First-principles data

Task: estimate the PBEsol+SOC result for Ca substituting for Mo in BaMoO4 [C2/c] (1 in 4).
Answer: theoretical widest gap near the Fermi level 2.028 eV and theoretical gap between filled and empty levels 0.212 eV
In the lab, BaMoO4 (I41/a) shows an optical gap of 4.43 eV (at an unstated temperature, by optical absorption, on a single crystal).

Q: What does r²SCAN+rVV10 give for a neutral Cu interstitial in FeAs2O [Pmc21] (32-atom cell, from the pure elements)?
A: The formation energy is 1.2 eV.

Task: estimate the HSE06 hybrid DFT result for Mn replacing Zn (Mn_Zn) (site 1 of 2) in ordered Mg0.4Cd0.2Zn0.4O [Imm2] (site fraction 1/10).
Answer: lattice constant a 3.302 Å, lattice constant b 3.307 Å, lattice constant c 23.31 Å, mean distance from the doped site to its 4 nearest neighbours 2.051 Å and change in volume per atom 0.474 %

Q: What does DFT-LDA give for the (11-20) surface of Y2Cu2GeSn [P3m1] (4.4 Å film)?
A: The ionization energy is 3.4 eV.

Task: estimate the r2SCAN meta-GGA result for VMoF6 [P4/mmm].
Answer: theoretical band gap 0.0 eV

Task: estimate the GGA-PBEsol result for the (1 0 0) Pd2Cu2InSn surface [I4mm] (7.5 Å thick layer).
Answer: density of states within about 0.2 eV of the Fermi level 0.443 states/eV per atom

Task: estimate the r2SCAN meta-GGA result for LaGaTeSe [Pm].
Answer: volume 28 Å³/atom

Q: What does HSE03 give for a neutral Cu antisite on the Sn site (Cu_Sn) (site 2 of 5) in AuCu5Sn5Bi [P1] (24-atom host supercell)?
A: The density of states within about 0.4 eV of the Fermi level is 0.317 states/eV per atom.

Task: estimate the HSE06 hybrid DFT result for Sn replacing As (Sn_As) (9-fold site) in ordered Cs0.5Rb1.5CuAs [Pm] (dopant: Sn, 12.5%).
Answer: lattice constant a 6.392 Å, lattice constant b 6.414 Å, lattice constant c 6.979 Å, mean distance from the doped site to its 2 nearest neighbours 2.552 Å and change in volume per atom 2.886 %

Q: What does SOGGA give for Bi replacing vanadium (Bi_V) in TiVO4 [Pmc21] (site fraction 1/4)?
A: The net spin moment of the cell is 2 μB and the largest spin moment on one atom is 0.916 μB.

Q: What does GGA-PBEsol give for the (010) surface of ErSeO3Cl [Pnma] (3.5 Å film)?
A: The net magnetic moment is 0.5 μB/atom.

Task: estimate the PBEsol+DMFT result for Ir replacing Fe (Ir_Fe) in CuAl2-type FeSn2 (site fraction 1/8) (remark: not the ground state).
Answer: largest lasting moment of a d shell in the paramagnet 1.743 μB and largest instantaneous moment of a d shell 2.268 μB